Zr4TaC3N2 (R-3m); PBEsol; density of states N(E) averaged over approximately EF ± 0.2 eV 0.233 states/eV per atom
Sr4Sb2Se (I4/mmm); SCAN; heat of formation -1.31 eV atom⁻¹
Cu2MnPt (I4/mmm), up-up-down spin configuration; PBEsol; mean NN distance 2.611 angstrom
rock-salt lanthanum nitride; rVV10; average volume per atom 19.1 Å3/atom [observed: volume 18.62 Å³/atom (diffraction)]
FeLa2Rh4Sb3 (P-4m2), using the La2Rh4FeAs3 cell parameters; r2SCAN; elastic modulus C13 208.5 GPa; elastic modulus C33 313.1 GPa; elastic modulus C44 71.78 GPa; highest spin magnetic moment among all atomic sites 3.016 Bohr magnetons; Poisson's ratio (Voigt–Reuss–Hill average) 0.375; polycrystalline longitudinal sound velocity 5.527 km s⁻¹
Mn4TiW (P-3m1); HSE06; calculated Eg 0.00 eV
Pd2Co8Ni (C2/m); HSE06 (remark: doubtful: it includes the strain energy of another functional's geometry); heat of formation -0.13 eV atom⁻¹
CoFeIn (P6_3/mmc); r2SCAN; heat of formation 0.22 eV atom⁻¹
CuLaNiSi2 (P4/nmm), +0.5% biaxial strain parallel to (001); r2SCAN; average volume per atom 16.6 Å3/atom
Mg3PdAu5Zn3 (Imm2), +1% uniaxial strain along [100]; HSEsol; density of states N(E) averaged over approximately EF ± 0.4 eV 0.224 states/eV per atom
CoFe10Mn (P-1); HISS; net spin moment 2.86 μB per atom
HgPt2Sc (P4/mmm); PET-MAD-S 1.6 (machine-learned potential); elastic modulus C44 42.43 GPa; Poisson's ratio (Voigt–Reuss–Hill average) 0.357; polycrystalline longitudinal sound velocity 3.746 km s⁻¹; polycrystalline shear wave velocity 1.769 km s⁻¹; elastic-constant Debye temperature TD 228.8 K
CdHgMg4Se6 (P1); r2SCAN; average volume per atom 27.1 Å3/atom
RhTa5 (Cmmm), +3% [100] uniaxial strain; PET-OMAD-S (machine-learned potential); average volume per atom 17.0 Å3/atom
Hf3NbSe7Te (P3m1); PBEsol+DMFT; calculated Eg 0.00 eV
HfMg2Pb (P4/mmm), strained +6.75% in shear between [100] and [001]; r2SCAN; calculated Eg 0.00 eV